Simulation summary

1. calcium fluorosilicate [Pn3̄]: DFT-r2SCAN calculated direct gap Eg^dir 8.55 eV
2. N6 Ta5 [P6₃22]: r2SCAN, quasi-harmonic to first order average linear CTE at 300 K (r2SCAN) 5.5 10⁻⁶/K, mean linear CTE (300–1000 K, r2SCAN) 6.7 10⁻⁶/K, r2SCAN Grüneisen parameter γ at 300 K 1.79, r2SCAN thermal pressure coefficient at 300 K 5.02 MPa/K
3. Nb2 O4 Sr1 [Pbcm], sodium incorporated on the strontium sublattice: the study of a defect (r2SCAN, against HSE06's band edges) mid-gap defect formation energy in the most favourable chemical-potential limit -0.86 eV
4. Li2 Mg1 O2 [P4₂/nmc]: DFT-r2SCAN modulus of elasticity in shear 61 GPa, tensile modulus 150 GPa
5. B2 Na2 O5 Zn1 [C2/c]: DFT-r2SCAN atomic volume 11.4 A^3/atom
6. gamma-brass (Cu₅Zn₈): DFT-r2SCAN calculated density 8.37 g/cm³, energy above the convex hull of competing phases -13 meV atom⁻¹, E_coh per atom 2.53 eV per atom, Fermi-level density of states 0.15 per eV per atom
7. (101̄7) Er1 K1 S2 surface [R3̄m]: DFT-r2SCAN surface formation energy 0.52 J/m^2
8. Bi4GeTe7 [P-3m1]: DFT-HSE06 calculated bandgap energy 0.95 eV; vs expt.: band gap = 0.22 eV (0 K, intrinsic conductivity against temperature)